GGA-PBEsol run on NiRu [R-3m, rhombohedral] finished: energy of formation = 0.17 eV per atom
GGA-PBEsol run on RuNiGe2 [Pmn2_1, orthorhombic], under 5 GPa pressure finished: volume = 13.6 Å³ per atom
revPBE run on AgInPCl [P3m1, trigonal], (10-10) biaxial strain, ε = +1.5% finished: energy relative to the unstrained cell = 2.770 meV/atom, mean in-plane stress, positive in tension = 0.970 GPa
LDA run on PbSnP2 [P3m1, trigonal] finished: energy of formation = 0.16 eV per atom
SCAN run on LuHf2TaO8 [I-4, tetragonal] finished: mean electron mass = 1.86 electron masses
PBE+U run on Ba5V2BiO10 [Cm, monoclinic] finished: largest spin moment on one atom = 1.830 μB
PW91 run on Li2Fe2CS [P4mm] finished: density of states within about 0.2 eV of the Fermi level = 0.496 states/eV per atom
GGA-PBEsol run on tetragonal lithium indate, (001) biaxial strain, ε = -1.2% finished: energy relative to the unstrained cell = 2.305 meV/atom, mean in-plane stress, positive in tension = -2.754 GPa
GGA-PBE run on Al4P3As [Cm, monoclinic] finished: mean distance from the Al site to its 4 nearest neighbours = 2.408 Å
GGA-PBEsol run on Mo2Fe2N [P4/mmm, tetragonal] finished: density of states within about 0.2 eV of the Fermi level = 0.941 states/eV per atom, spin polarisation near the Fermi level = 27.69 %, largest spin moment on one atom = 0.480 μB
MACE-MPA-0 (machine-learned potential) run on GeSi3O8 [C2, monoclinic], uniaxially strained by -1.6% along [010] finished: volume = 15.4 Å³ per atom
PBE+D3(BJ) run on PdS2 (palladium disulfide) [Pbca, orthorhombic], (001) in-plane biaxial strain of +2%, no out-of-plane cell relaxation finished: density of states within about 0.4 eV of the Fermi level = 0.233 states/eV per atom, mean in-plane stress, positive in tension = 4.467 GPa
GGA-PBE run on α-trisilicon tetranitride [P31c, trigonal], (0001) biaxial strain, ε = -1.2% finished: calculated smallest direct gap = 4.981 eV [experimental value: unstrained Si3N4 (P31c): optical gap = 5.6 eV (powder, diffuse reflectance edge)]
GGA-PBEsol run on Fe2Ni [Cmme, orthorhombic] finished: net moment = 1.77 μB per atom
AM05 run on GaAlNAs [Pmm2] finished: energy of formation = -0.32 eV per atom
PET-OMat-S (machine-learned potential) run on m-hafnium dioxide, (001) biaxial strain, ε = +1% finished: volume = 11.8 Å³ per atom [experimental value: unstrained HfO2 (P21/c): volume = 11.53 Å³/atom (diffraction)]